Computed values

Compound  Symmetry  System  Functional  Atomic volume [Å3/atom]  observed
LiCdIrH6  F-43m  -  N12  8  -
monoclinic ordered Ge₀.₅Sn₀.₅O₂  P2₁/c, #14  -  PET-OMAD-S+D3(BJ) (machine-learned potential)  11  -
cubic GaCoFe₂  F4̄3m, #216  -  SevenNet-l3i5 (machine-learned potential)  12  GaCoFe2 (Fm-3m): volume = 11.99 Å³/atom (diffraction)
rhombohedral SrTeSO₆  R3, #146  -  HSE06+D3  22  -
tetragonal ZrYSb  P4/nmm, #129  -  PBEsol  25  -
2H delafossite copper aluminum dioxide  -  -  r2SCAN  10  volume = 9.99 Å³/atom (diffraction)
trigonal KAsS₂  P3̄m1, #164  -  LDA  22  -
trigonal Sn₄Si₃C  P3m1, #156  +2.25% biaxial strain in the (0001) plane  MACE-MPA-0 (machine-learned potential)  25  -
hexagonal AlAuNb  P6₃/mmc, #194  -  OFR2  16  -
trigonal copper germanium telluride  P31m, #157  -  SOGGA  26  -
rhombohedral BiGaMg₂O₆  R3, #146  -1.5% biaxial strain in the (10-10) plane  SevenNet-l3i5 (machine-learned potential)  11  -
hexagonal GaPtZr  P6₃/mmc, #194  -  MACE-MPA-0 (machine-learned potential)  17  -
TiCoGe2Si2  R3m  -  r2SCAN+rVV10  15  -
LaPdAs  I41md  -  HSE06  23  -
triclinic SnInCuTe₃Se  P1, #1  -  PET-OMAD-S (machine-learned potential)  30  -
rhombohedral double perovskite TaBiBa₂O₆  -  +1% biaxial strain in the (10-10) plane  r2SCAN  16  -
cubic AlIrTiMg  F4̄3m, #216  +0.8% biaxial strain in the (001) plane  r2SCAN  15  -
Cu2MnSnSSe3  Cm  -  HSE06  23  -
cubic AlCu₂  Fm3̄m, #225  -  EAM (force field)  16  -
trigonal In₂YS₃  P3̄m1, #164  -  TM  24  -
ScZrRh2  P4/mmm  -  HSE06  17  -
orthorhombic ordered BaSe₀.₂₅Te₀.₇₅  Pmmm, #47  at 6 GPa  PBEsol  35  -
rhombohedral Cs₃SbS₃  R3m, #160  -  r2SCAN  38  -
IrNiGe4  P4/mmm  -  optB88-vdW  17  -